Computed values

| crystal | symmetry | theory | remark | volume [Å³ per atom] | experimental value |
|---|---|---|---|---|---|
| Suzuki-type Na₆MnCl₈ | - | MACE-MPA-0 (machine-learned potential) | - | 24.4 | volume = 23.59 Å³/atom (diffraction) |
| Al₅GaSb₆ | Cm | PET-OMat-S (machine-learned potential) | - | 30.2 | - |
| L10 CuNi | - | PBE | - | 11.4 | - |
| Na₂PdH₄ | I4/mmm | RPBE | - | 14.2 | - |
| CuAu-ordered GaAlAs₂ | - | GFN1-xTB (tight binding) | - | 22.8 | - |
| SrCaTe2 | P4/mmm | PBEsol | - | 33.7 | - |
| Zn₇Ag | P6̄m2 | vdW-DF-C09 | - | 13.7 | - |
| Nb6CN2 | P312 | PBE | - | 13.9 | - |
| Cs2SnI6 | Fm-3m | PBEsol | - | 42.8 | volume = 43.67 Å³/atom (293 K, diffraction) |
| Nb₂AsP | Imm2 | LDA | - | 16.0 | - |
| SnGeSi₄ | Imm2 | PET-OMat-S (machine-learned potential) | - | 23.2 | - |
| Co₂NiPtB₂ | Fmm2 | PET-OMat-S (machine-learned potential) | - | 9.7 | - |
| SiO₂ | P6₂22 | PBEsol | - | 13.9 | volume = 13.23 Å³/atom (diffraction) |
| beta-MnO₂ | P4₂/mnm | PBEsol | not the ground state | 9.2 | volume = 9.25 Å³/atom (diffraction) |
| SnSi₂Ge₃ | Cmc2₁ | GFN1-xTB (tight binding) | - | 24.4 | - |
| Li₂VMoO₄ | C2/m | PBEsol | - | 8.5 | - |
| Al₅GaN₄P₂ | P31m | r2SCAN | - | 13.4 | - |
| WN2 | P-6m2 | PBEsol | - | 9.4 | WN2 (R-3m): volume = 13.18 Å³/atom (diffraction) |
| Li5AlO4 | Pmmn | r2SCAN | - | 9.1 | volume = 9.35 Å³/atom (diffraction) |
| cubic InN | - | PET-MAD-S 1.6+D3(BJ) (machine-learned potential) | - | 15.4 | InN (P63mc): volume = 15.39 Å³/atom (diffraction) |
| BiSb2AsSeTe5 | Cm | PBE+D3(BJ) | - | 30.2 | - |
| rock-salt ZnO | Fm-3m | SevenNet-l3i5 (machine-learned potential) | - | 10.2 | ZnO (P63mc): volume = 11.80 Å³/atom (diffraction) |
| Sn₄S₅Se₃ | R3m | MACE-MPA-0 (machine-learned potential) | - | 25.4 | - |
| rock-salt BaS | Fm3̄m | PBEsol | - | 31.7 | volume = 32.58 Å³/atom (diffraction) |
| AlGaP2 | P-4m2 | MS2 | - | 20.6 | - |
| Ti₅Al | P6̄2m | PBE | - | 16.9 | - |
| MnNiAlSi | F4̄3m | PET-OMat-S (machine-learned potential) | - | 11.3 | - |
| zinc-blende MgO | - | MACE-MPA-0+D3(BJ) (machine-learned potential) | - | 11.9 | MgO (Fm-3m): volume = 9.35 Å³/atom (300 K, diffraction) |
| In₅B₂AlP₈ | Pm | GFN1-xTB (tight binding) | - | 21.9 | - |
| NaCl-type BaTe | - | PBE | - | 44.2 | volume = 42.62 Å³/atom (diffraction) |
| CaHfTe₃ | Pnma | PBEsol | - | 29.7 | - |
| Ga2Al4P2SbAs3 | P1 | r2SCAN | - | 23.0 | - |